Simulation summary

## tetragonal Zr2PaThSb2 (I4mm, tetragonal)
r²SCAN results
max. atomic moment: 0.86 μB
volume magnetization μ_0M: 0.00 T
abs((N_↑ − N_↓)/(N_↑ + N_↓)) at E_F: 0.00 %
min(E_non-FM) − E_FM: -23 meV per magnetic atom

## rhombohedral Cr3NiO6 (R-3, rhombohedral)
r2SCAN+U results
max. atomic moment: 2.39 μB
volume magnetization μ_0M: 0.00 T
min(E_non-FM) − E_FM: -19 meV per magnetic atom

## monoclinic Sn2CoO2F3 (P2_1/c, monoclinic)
r2SCAN+U+rVV10 results
max. atomic moment: 2.64 μB
volume magnetization μ_0M: 0.00 T
min(E_non-FM) − E_FM: -12 meV per magnetic atom

## monoclinic Co2GeTe5 (C2/m, monoclinic)
r2SCAN+rVV10 results
remark: the magnetic order is undecided
max. atomic moment: 0.47 μB
volume magnetization μ_0M: 0.02 T
abs((N_↑ − N_↓)/(N_↑ + N_↓)) at E_F: 4 %
min(E_non-FM) − E_FM: 2 meV per magnetic atom

## tetragonal FeBaSi4O10 (P4/ncc, tetragonal)
r2SCAN+U results
remark: the magnetic order is undecided
max. atomic moment: 3.45 μB
volume magnetization μ_0M: 0.20 T
min(E_non-FM) − E_FM: 0.0 meV per magnetic atom

## orthorhombic Sn8Ir6Fe4Ta7Ti (Pmm2, orthorhombic)
r²SCAN results
max. atomic moment: 2.27 μB
volume magnetization μ_0M: 0.00 T
abs((N_↑ − N_↓)/(N_↑ + N_↓)) at E_F: 18 %
min(E_non-FM) − E_FM: -96 meV per magnetic atom

## MnAlZrO5 (P-1)
r2SCAN+U results
remark: the magnetic order is undecided
max. atomic moment: 3.34 μB
volume magnetization μ_0M: 0.26 T
min(E_non-FM) − E_FM: -2 meV per magnetic atom

## Fe3Rh5Si2 (R-3m)
r²SCAN results
max. atomic moment: 3.29 μB
volume magnetization μ_0M: 0.00 T
abs((N_↑ − N_↓)/(N_↑ + N_↓)) at E_F: 0.00 %
min(E_non-FM) − E_FM: -26 meV per magnetic atom

## monoclinic CrGa2O5 (C2/m, monoclinic)
r2SCAN+U results
remark: the magnetic order is undecided
max. atomic moment: 1.78 μB
volume magnetization μ_0M: 0.25 T
min(E_non-FM) − E_FM: 0.0 meV per magnetic atom

## rhombohedral Ni2Ba2O5 (R-3m, rhombohedral)
HSE results
max. atomic moment: 1.84 μB
volume magnetization μ_0M: 0.00 T
min(E_non-FM) − E_FM: -294 meV per magnetic atom

## monoclinic double perovskite MnNiLu2O6
r2SCAN+U results
max. atomic moment: 2.70 μB
volume magnetization μ_0M: 0.55 T
min(E_non-FM) − E_FM: 9 meV per magnetic atom
experiment: saturation moment per atom 0.52 μB (2.5 K, magnetometry)

## monoclinic HfFeMnN3 (Pm, monoclinic)
r²SCAN results
max. atomic moment: 3.38 μB
volume magnetization μ_0M: 0.00 T
abs((N_↑ − N_↓)/(N_↑ + N_↓)) at E_F: 100 %
min(E_non-FM) − E_FM: -396 meV per magnetic atom

## monoclinic Mn2Li6O5F3 (C2/m, monoclinic)
r2SCAN+U results
remark: the magnetic order is undecided
max. atomic moment: 3.32 μB
volume magnetization μ_0M: 0.09 T
min(E_non-FM) − E_FM: -19 meV per magnetic atom

## cubic Fe2Mo3SiC (Fd-3m, cubic)
r²SCAN results
max. atomic moment: 2.58 μB
volume magnetization μ_0M: 0.00 T
abs((N_↑ − N_↓)/(N_↑ + N_↓)) at E_F: 0.00 %
min(E_non-FM) − E_FM: -34 meV per magnetic atom

## Rh3F4 (R3)
r²SCAN results
remark: the magnetic order is undecided
max. atomic moment: 1.55 μB
volume magnetization μ_0M: 0.10 T
abs((N_↑ − N_↓)/(N_↑ + N_↓)) at E_F: 1 %
min(E_non-FM) − E_FM: 0.0 meV per magnetic atom

## Mn2FeGeO6 (Pna21)
r2SCAN+U results
max. atomic moment: 4.05 μB
volume magnetization μ_0M: 0.00 T
min(E_non-FM) − E_FM: -3 meV per magnetic atom

## FeCo2Sn3 (Cmmm)
r²SCAN results
max. atomic moment: 2.79 μB
volume magnetization μ_0M: 0.00 T
abs((N_↑ − N_↓)/(N_↑ + N_↓)) at E_F: 0.00 %
min(E_non-FM) − E_FM: -17 meV per magnetic atom

## monoclinic IrCrSi2 (P2_1/c, monoclinic)
r²SCAN results
max. atomic moment: 2.36 μB
volume magnetization μ_0M: 0.00 T
abs((N_↑ − N_↓)/(N_↑ + N_↓)) at E_F: 0.00 %
min(E_non-FM) − E_FM: -18 meV per magnetic atom

## triclinic (H3O)Mn(HSO4)(O2)(SO4)·4H2O (P-1, triclinic)
r2SCAN+U+rVV10 results
max. atomic moment: 2.46 μB
volume magnetization μ_0M: 0.00 T
min(E_non-FM) − E_FM: -68.6 meV per magnetic atom

## tetragonal Cr8Th3LaSi8 (P4/mmm, tetragonal)
GGA-PBEsol results
max. atomic moment: 2.07 μB
volume magnetization μ_0M: 0.00 T
abs((N_↑ − N_↓)/(N_↑ + N_↓)) at E_F: 0.00 %
min(E_non-FM) − E_FM: -129 meV per magnetic atom

## Cr2GaGe (Pmm2)
r²SCAN results
max. atomic moment: 3.40 μB
volume magnetization μ_0M: 0.01 T
abs((N_↑ − N_↓)/(N_↑ + N_↓)) at E_F: 17 %

## Mn3AlAs3 (C2221)
r2SCAN+rVV10 results
max. atomic moment: 4.14 μB
volume magnetization μ_0M: 0.40 T

## tetragonal Ag2CuHf (P4/nmm, tetragonal)
r²SCAN results
remark: the magnetic order is undecided
max. atomic moment: 0.12 μB
volume magnetization μ_0M: 0.02 T
abs((N_↑ − N_↓)/(N_↑ + N_↓)) at E_F: 7 %

## orthorhombic Ti3BO (Pnma, orthorhombic)
r²SCAN results
remark: the magnetic order is undecided
max. atomic moment: 0.14 μB
volume magnetization μ_0M: 0.10 T
abs((N_↑ − N_↓)/(N_↑ + N_↓)) at E_F: 23 %
min(E_non-FM) − E_FM: 4 meV per magnetic atom